Ga3Al2Sb5 (Imm2) / DD-RSH-CAM / calculated VBM–CBM gap 1.22 eV; vs measured: Al0.4Ga0.6Sb (alloy, F-43m): band gap = 1.16 eV (300 K, cast ingot, p-type 8.6e17 to 2.8e18 cm-3, optical)
NiZrSi (No. 129) / r2SCAN / phonon contribution to the basal-plane electrical resistivity at 300 K 22.87 μΩ-cm / phonon-limited resistivity along the c axis at 300 K 41.73 μΩ-cm / electron-phonon mass enhancement parameter λ 0.208 / electron mean free path (EMFP) at 300 K 7.806 nm
YKS2 (No. 164), lattice parameters set to KBiS2 values / PBEsol (remark: without LO-TO splitting) / highest Γ-point phonon frequency 255 cm-1
TiRu2AgAl2 (Cmmm) / PBEsol / formation energy -0.48 eV per atom
Ga2InBAs4 (No. 160), -2.4% equibiaxial strain in (0001) / r2SCAN / D(E) averaged from about 0.2 eV below to about 0.2 eV above EF 0.028 states/eV per atom / energy relative to the unstrained structure 12.85 meV per atom / average in-plane stress (σxx + σyy)/2 (tensile > 0) -4.078 GPa
Ti4C2GeSn (No. 187) / r2SCAN / phonon contribution to the basal-plane electrical resistivity at 300 K 15.37 μΩ-cm / phonon-limited resistivity along the c axis at 300 K 64.42 μΩ-cm / electron-phonon mass enhancement parameter λ 0.335 / electron mean free path (EMFP) at 300 K 7.589 nm
Sc2BaO2 (No. 139) / HISS / elastic tensor component C33 63.55 GPa / elastic tensor component C44 12.98 GPa / νH 0.247 / polycrystalline longitudinal elastic wave velocity vl 4.767 km/s / shear sound speed (polycrystalline) 2.763 km/s / Debye temperature (elastic) 314.6 K
Ag3Pd4 (No. 139) / LDA (remark: doubtful: it includes the strain energy of another functional's geometry) / formation energy 0.01 eV per atom
NaRbS (No. 129) / MS0 / V/N 27.8 Å^3/atom; vs measured: volume = 27.78 Å³/atom (diffraction)
Cu2ScYO2Te2 (No. 99) / TASK (remark: doubtful) / hole effective mass (harmonic mean over directions) 0.506 m_e
TlInBi2S4 (R-3m), 1 + 1 superlattice / PBEsol / calculated VBM–CBM gap 0.00 eV
Pt3SSe2Te3 (No. 156), uniaxially strained by +3% along [1-100] / HSE06+D3(BJ) / V/N 20.7 Å^3/atom
w-BN (P63mc), +1% biaxial strain in the (11-20) plane, other dimensions held / revM11 / calculated VBM–CBM gap 11.93 eV; vs measured: unstrained BN (phase not stated): band gap = 6.0 eV
Sn2Pb3SeTe4 (No. 166) / RS-DDH / calculated VBM–CBM gap 0.45 eV
skippenite (Bi2Se2Te), +0.75% equibiaxial strain in (0001) / rVV10 / V/N 32.1 Å^3/atom; vs measured: unstrained Bi2Se2Te (R-3m): volume = 29.43 Å³/atom (diffraction)
NiIrW2 (No. 47) / PET-OMat-S (machine-learned potential) / formation energy -0.11 eV per atom